Calculated properties

[DFT (r2SCAN)] MgThN2 in P6_3/mmc: cell volume per atom = 14.0 Å³/atom
[DFT (r2SCAN)] TiFeSi in P-62m: cell volume per atom = 13.2 Å³/atom [experiment: TiFeSi (Ima2): volume 13.23 Å³/atom (diffraction)]
[DFT (r2SCAN)] Zr2ZnGa3Al2 in I4mm: cell volume per atom = 17.0 Å³/atom
[hybrid DFT (HSE06)] LiHg2TaF8 in P-1: cell volume per atom = 18.9 Å³/atom
[r2SCAN+rVV10] Ba2ZnGeSi2 in Imm2: cell volume per atom = 26.0 Å³/atom
[DFT (PBE)] LaSn in P4/mmm: cell volume per atom = 30.7 Å³/atom
[DFT (r2SCAN)] GdCo2B2 in I4/mmm: cell volume per atom = 12.0 Å³/atom
[DFT (r2SCAN)] ordered Zr0.5Ti1.5As in I4mm: cell volume per atom = 16.9 Å³/atom
[DFT (r2SCAN)] TaVRu in I4mm: cell volume per atom = 14.9 Å³/atom
[DFT (r2SCAN)] TiTaS2 in P-6m2: cell volume per atom = 15.1 Å³/atom
[DFT (r2SCAN)] Na2Ca2Rh3H12 in Fmmm: cell volume per atom = 9.6 Å³/atom
[DFT (r2SCAN)] Mg2InGa in Fm-3m: cell volume per atom = 20.8 Å³/atom
[DFT (r2SCAN)] PtSi in P2_13: cell volume per atom = 15.0 Å³/atom [experiment: PtSi (Pnma): volume 14.79 Å³/atom (diffraction)]
[hybrid DFT (HSE06)] AlSn2TaO6 in R3: cell volume per atom = 17.3 Å³/atom
[r2SCAN+D4] AlI2Br in C2/m: cell volume per atom = 41.0 Å³/atom
[DFT (r2SCAN)] scheelite-type HfSiO4 in I4_1/a: cell volume per atom = 9.7 Å³/atom [experiment: HfSiO4 (I41/amd): volume 10.73 Å³/atom (diffraction)]